Computed values

* B3NP2 (Imm2), [010] axis strained uniaxially by -1.5%: PET-MAD-S 1.6 (machine-learned potential) volume 9.5 Å³ per atom
* AlCa3Ga2O14Si2Ta (C2): BEEF-vdW volume 12.7 Å³ per atom
* K3In2Br5 (I4/mmm): r²SCAN+SOC volume 36.2 Å³ per atom
* AgSc4Sn4Zn3 (Imm2): PBEsol volume 19.6 Å³ per atom
* HfZrV2Ge2 (I4mm): HSE06 volume 16.5 Å³ per atom
* AlCu2LaMg (I-4m2): optB88-vdW volume 19.9 Å³ per atom
* InO (I4/mmm), at 2 GPa: r2SCAN volume 17.9 Å³ per atom
* GeSi3Ti3W (Pm): PBEsol volume 14.8 Å³ per atom
* LaNiY2 (P4mm): vdW-DF-cx volume 25.9 Å³ per atom
* CsCl-type CoFe: MEAM (force field) volume 11.7 Å³ per atom [measured: volume 11.66 Å³/atom (diffraction)]
* ordered Hg0.5Zn0.5S0.5Se0.5 (R3m), (0001) biaxial strain, ε = -1.5%: optPBE-vdW volume 25.1 Å³ per atom
* ordered CdS0.25Se0.75 (Pmn2_1), at 6 GPa: HSE06 volume 25.6 Å³ per atom
* Ge2Ta (I4/mmm): r²SCAN+SOC volume 16.1 Å³ per atom [measured: Ge2Ta (P6222): volume 15.79 Å³/atom (diffraction)]
* ordered In0.8Ga0.2P0.2As0.8 (Imm2), [010] axis strained uniaxially by -0.8%: r²SCAN+SOC volume 26.6 Å³ per atom
* PtRh (P4/mmm): LDA volume 14.0 Å³ per atom
* Ga2HgSe4 (P-42m): LDA volume 24.7 Å³ per atom